DFT results

TiZrHf2O8 (P2, No. 3), (001)-plane biaxial strain: +2%, cell clamped out of plane
functional: DFT (PBEsol)
mean distance to the nearest neighbour: 2.032 Å
shortest distance from Ti to its first shell of neighbours: 1.996 Å
longest distance from Ti to its first shell of neighbours: 2.023 Å

double perovskite La2CrFeO6 (R-3), -2% uniaxial strain along [0001]
functional: DFT (PBE)
remark: not the ground state
volume: 12.1 Å³ per atom

GeSi2N4 (Imma), +3.38% shear strain between [010] and [001]
functional: DFT (PBEsol)
lowest optical phonon at the zone centre (negative if imaginary): 171.7 cm⁻¹
mean electronic relative permittivity: 5.820
long-wavelength refractive index (mean over directions): 2.413

ZnMgGe2O6 (R3, No. 146)
functional: SevenNet-0 (machine-learned potential)
shear modulus (Hill average): 65.91 GPa
Young's modulus (Hill average): 174.4 GPa
elastic constant C11: 316.7 GPa
elastic constant C12: 140.4 GPa
elastic constant C13: 85.10 GPa
elastic constant C33: 246.6 GPa

Fe6NbSi6 (P6/mmm, No. 191)
functional: DFT (PBEsol)
density of states within about 0.4 eV of the Fermi level: 0.866 states/eV per atom
spin polarisation near the Fermi level: -45.77 %
largest spin moment on one atom: 1.178 μB

CuNi3 (I4/mmm, No. 139)
functional: DFT (PBEsol)
volume: 10.6 Å³ per atom

Sn5C3 (Pmm2, No. 25)
functional: DFT (PBE)
density of states within about 0.2 eV of the Fermi level: 0.166 states/eV per atom

NbHfSrBaO6 (P4_2/mmc, No. 131)
functional: AM05
density of states within about 0.4 eV of the Fermi level: 0.225 states/eV per atom

MoSnLi2O6 (R-3, No. 148)
functional: PET-OMAD-S (machine-learned potential)
lowest optical phonon at the zone centre (negative if imaginary): 145.9 cm⁻¹

Bi2Te3, sheet
functional: DFT (PBE)
calculated band gap: 0.95 eV

Ag2SbPS4 (C2/m, No. 12)
functional: DFT (PBEsol)
mean distance from the Sb site to its 6 nearest neighbours: 2.717 Å

ZrHfSe2Te2 (Pm, No. 6)
functional: PBE+D3(BJ)
volume: 26.5 Å³ per atom

ordered PbSe0.5Te0.5 (Pm, No. 6), (010) in-plane biaxial strain of +3%
functional: GFN1-xTB (tight binding)
volume: 29.2 Å³ per atom

CdGeSTe (R3m)
functional: r2SCAN meta-GGA
volume: 25.4 Å³ per atom

Ta9Co2S6 (P-62m), +1.5% biaxial strain in the (0001) plane
functional: DFT (PBE)
strain normal to the (0001) plane: -1.248 %

fluorite ZrO2, at a pressure of 3 GPa
functional: PBE0
calculated smallest direct gap: 6.258 eV
experiment: ZrO2 (monoclinic, P21/c) at ambient pressure: smallest direct gap = 5.3 eV (electron energy loss spectroscopy)